C10H18 (P21/c) was studied in SCC-DFTB+LJ (tight binding) (remark: doubtful), where its m_h* (harmonic average over directions) equals 5.693 m_0.
A freestanding sheet of ordered SnSe0.5Te0.5 (biaxially strained in plane by +1%) was studied in DFT (r2SCAN), where its m_h* (harmonic average over directions) equals 0.277 m_0, its E_strain equals 1.325 meV atom⁻¹ and its mean in-plane 2D stress (positive = tensile) equals 0.420 N/m.
Within PBEsol+D3, Rb2LiAuH6 (I4/mmm) (-1% uniaxial strain along [100]) (remark: doubtful) is found to have a m_h* (harmonic average over directions) of 0.820 m_0.
InScCu2O4 (R-3m, no. 166) was studied in DFT (r2SCAN) (remark: doubtful), where its m_h* (harmonic average over directions) equals 8.240 m_0.
Within r²SCAN+D3(BJ), C2Cl6Zn (P21/c, no. 14) (at 2 gigapascals) (remark: doubtful) is found to have a m_h* (harmonic average over directions) of 1.550 m_0.
Within DFT (r2SCAN), ZrLa2MgO6 (R-3, no. 148) (ε_biax = +1% in the (0001) plane) is found to have a m_h* (harmonic average over directions) of 1.144 m_0, an optical transition energy (median) of 8.743 eV, an E_strain of 2.670 meV atom⁻¹ and a mean in-plane stress σ_∥ (positive = tensile) of 3.472 GPa.
Within rVV10, silicon(IV) fluoride (C2/c, no. 15) (remark: doubtful: two programs disagree under rVV10) is found to have a m_h* (harmonic average over directions) of 7.027 m_0.
Within GLLB-SC, ordered In0.5Ga0.5S0.5Se0.5 (Pmn21, no. 31) (ε_biax = -1% in the (001) plane) is found to have a m_h* (harmonic average over directions) of 0.750 m_0.
Within DFT-PBEsol, CsCNS (Pbcm) (remark: doubtful) is found to have a m_h* (harmonic average over directions) of 1.950 m_0.
Ge2ZrF8 (C2/m, no. 12) (ε_[010] = -0.5%, uniaxial) was studied in r²SCAN+rVV10 (remark: doubtful), where its m_h* (harmonic average over directions) equals 1.598 m_0.
carbon dioxide (P42/mnm, no. 136) (at 1.5 gigapascals) was studied in DFT (LDA) (remark: doubtful), where its m_h* (harmonic average over directions) equals 2.323 m_0.
Within TASK, AgYSe2 (P-421m, no. 113) is found to have a m_h* (harmonic average over directions) of 0.548 m_0.
GeSi2O6 (C222) was studied in mBJ (remark: doubtful), where its m_h* (harmonic average over directions) equals 3.836 m_0.
ordered AuIn0.5Ga0.5S2 (P2221, no. 17) was studied in MGGAC, where its m_h* (harmonic average over directions) equals 0.285 m_0.
Within DFT (r2SCAN), Mg2SiS4 (P-3m1) (-1% uniaxial strain along [11-20]) is found to have a m_h* (harmonic average over directions) of 1.621 m_0, an E_strain of 0.431 meV atom⁻¹ and a uniaxial stress (+ tensile, − compressive) of -0.664 GPa.
Ge6SSeTe4 (P-3m1) was studied in revTPSS (remark: doubtful: the gap is so narrow that the bands may be inverted), where its m_h* (harmonic average over directions) equals 0.027 m_0.
ordered Ba0.5Sr0.5Cl2 (P4/mmm, no. 123) was studied in DFT-PBEsol (remark: doubtful), where its m_h* (harmonic average over directions) equals 1.078 m_0.
C4H7I2NS2 (Cc) (at 5 GPa) was studied in mBJ (remark: doubtful), where its m_h* (harmonic average over directions) equals 2.440 m_0.
InK2CsBr4 (I4/mmm, no. 139) (at 1 gigapascals) was studied in GLLB-SC, where its m_h* (harmonic average over directions) equals 0.500 m_0.
SrCsH3 (Pm-3m, no. 221) (constrained to the CsCaH3 lattice) was studied in DFT-PBEsol, where its m_h* (harmonic average over directions) equals 0.574 m_0.
Within DFT (LDA), ordered GaSi0.5Ge0.5O3 (P31m, no. 157) (at 12 gigapascals) is found to have a m_h* (harmonic average over directions) of 0.956 m_0.
Within DFT-PBEsol, Ca2MnO3 (Immm) (remark: doubtful) is found to have a m_h* (harmonic average over directions) of 6.341 m_0.
Ga5InP6 (Pmm2, no. 25) (+2.25% shear deformation between [100] and [010]) was studied in DFT-PBEsol, where its m_h* (harmonic average over directions) equals 0.219 m_0, its E_strain equals 1.121 meV atom⁻¹ and its shear stress component equals 0.759 GPa.
Within SCAN+rVV10, C5RuSe5 (C2/c) is found to have a m_h* (harmonic average over directions) of 1.053 m_0.
Within DFT (r2SCAN), YAlO3 (Pnma) is found to have a m_h* (harmonic average over directions) of 1.048 m_0.
2H-tungsten(IV) selenide was studied in r²SCAN+rVV10, where its m_h* (harmonic average over directions) equals 0.828 m_0. Experiment gives WSe2 (1H monolayer, P63/mmc) a hole mass of 0.4 m_e (monolayer, doped, scanning SET compressibility).
Within DFT-PBEsol, ordered MgTe0.2Se0.8 (Immm, no. 71) (ε_biax = -1% in the (100) plane) is found to have a m_h* (harmonic average over directions) of 0.432 m_0, an E_strain of 1.841 meV atom⁻¹ and a mean in-plane stress σ_∥ (positive = tensile) of -1.353 GPa.
Within GFN1-xTB (tight binding), GeSi5N8 (F-43m) is found to have a m_h* (harmonic average over directions) of 0.848 m_0.
Ag2CaSe2 (P-3m1, no. 164) was studied in DFT-PBEsol, where its m_h* (harmonic average over directions) equals 0.195 m_0.
C4H5N3O2 (P1, no. 1) (ε_[010] = +1%, uniaxial) was studied in DFT (LDA), where its m_h* (harmonic average over directions) equals 1.713 m_0.
C2H12B2N2 (P21/c, no. 14) was studied in optB88-vdW, where its m_h* (harmonic average over directions) equals 2.049 m_0.
Within DFT (r2SCAN), cubic potassium chlorostannate (remark: doubtful) is found to have a m_h* (harmonic average over directions) of 1.490 m_0.